DFT results

At the r2SCAN+SOC level, trigonal Cs6Te2SeS in P3, #143 (on the lattice of Fr6Te2SeS) shows a calculated band gap of 1.77 eV. According to DFT (LDA), tetragonal IrMo2 in I4/mmm, #139 has a calculated band gap of 0.00 eV. According to HSE06+D3(BJ), rhombohedral TiF in R-3m, #166 (+2% biaxial strain in the (0001) plane) has a calculated band gap of 0.00 eV. According to r2SCAN+D3(BJ), monoclinic NSe in C2/c, #15 (at 1 GPa) has a calculated band gap of 2.00 eV. According to revTPSS, tetragonal Pb4CdTe5 in I4/mmm, #139 has a calculated band gap of 0.41 eV. According to rev-vdW-DF2, orthorhombic Ni2HfMg in Immm, #71 has a calculated band gap of 0.00 eV. At the hybrid DFT (HSE06) level, trigonal ordered Sn0.5Ge0.5 in P3m1, #156 (at 4.5 GPa) shows a calculated band gap of 0.00 eV. At the HSEsol level, rhombohedral InBNP in R3m, #160 (at 10 GPa) shows a calculated band gap of 1.06 eV. According to PBEsol+DMFT, tetragonal Si3Ni2 in I4/mmm, #139 has a calculated band gap of 0.00 eV. According to r2SCAN+rVV10, A15 V3Sn in Pm-3n (-0.5% uniaxial strain along [110]) has a calculated band gap of 0.00 eV. In the lab, unstrained V3Sn (A15, Pm-3n) shows a band gap of 0 eV (a metal, no gap). According to hybrid DFT (HSE06), trigonal Mn2MgP2 in P-3m1, #164 has a calculated band gap of 0.00 eV. At the HISS level, tetragonal Ag2Hf in P4/nmm, #129 shows a calculated band gap of 0.00 eV. At the hybrid DFT (HSE06) level, tetragonal BiIr2Hf2Sb in P-4m2, #115 shows a calculated band gap of 0.87 eV. According to LC-ωPBE, SnS2 in Pa-3 has a calculated band gap of 4.82 eV. Experimentally, SnS2 (hexagonal, P-3m1) has a band gap of 2.3 eV. According to hybrid DFT (HSE06), hexagonal ZnMg2S3 in P63/mcm, #193 (on the lattice of Mg2ZnSe3) has a calculated band gap of 3.05 eV. At the optB88-vdW level, rutile SnO2 (+2.4% uniaxial strain along [100]) shows a calculated band gap of 0.38 eV. Experiment gives unstrained SnO2 (rutile, P42/mnm) a band gap of 3.59 eV (direct forbidden). At the MGGAC level, monoclinic SbGa3Se4Te2 in Cm, #8 shows a calculated band gap of 1.32 eV. According to hybrid DFT (HSE06), rhombohedral MgSe in R3m, #160 (+3% uniaxial strain along [1-100]) has a calculated band gap of 3.51 eV. Measurements on unstrained MgSe (zinc blende, F-43m) find a band gap of 4.05 eV (300 K). At the HISS+SOC level, MgPt2Cd in I4/mmm shows a calculated band gap of 0.00 eV. At the hybrid DFT (HSE06) level, rutile NbO2 (on the lattice of MoO2) shows a calculated band gap of 0.00 eV. When unstrained NbO2 (I41/a) is measured, the band gap is 0.88 eV. At the hybrid DFT (HSE06) level, Mn2FePb in P4/mmm shows a calculated band gap of 0.00 eV. At the HISS level, tetragonal TiHfCN in I41md, #109 (on the lattice of HfZrCN) shows a calculated band gap of 0.00 eV. At the DFT-PBEsol level, orthorhombic CuYBaS3 in Cmcm, #63 (+3.38% shear strain between [001] and [010]) shows a calculated band gap of 1.01 eV. At the hybrid DFT (HSE06) level, tetragonal ordered Sn0.25Si0.75 in P-4m2, #115 (at 2 GPa) shows a calculated band gap of 0.71 eV. According to N12-SX, monoclinic WCa3O6 in C2/m, #12 has a calculated band gap of 4.82 eV. Experiment gives WCa3O6 (P21/c) a band gap of 3.6 eV (powder, diffuse reflectance). At the hybrid DFT (HSE06) level, orthorhombic Sc2Ga2BN5 in Imm2, #44 (on the lattice of Ga2Al2BN5) shows a calculated band gap of 3.29 eV. At the DD-PBE0 level, YSc2In2N5 in Cm (+4.5% biaxial strain in the (001) plane, other dimensions held) shows a calculated band gap of 1.97 eV. According to WC, cubic FeCaO3 has a calculated band gap of 0.00 eV. At the HSE12 level, tetragonal Au4Pd2La in I4/mmm, #139 (on the lattice of SrPd2Au4) shows a calculated band gap of 0.00 eV. According to PBEsol+SOC, monoclinic AgYSe2 in C2, #5 (on the lattice of YAgS2) has a calculated band gap of 0.46 eV. At the DSH level, monoclinic ordered CdS0.75Te0.25 in Pm, #6 shows a calculated band gap of 1.68 eV. At the GLLB-SC level, monoclinic SnSiSe3 in P21/c, #14 shows a calculated band gap of 2.72 eV.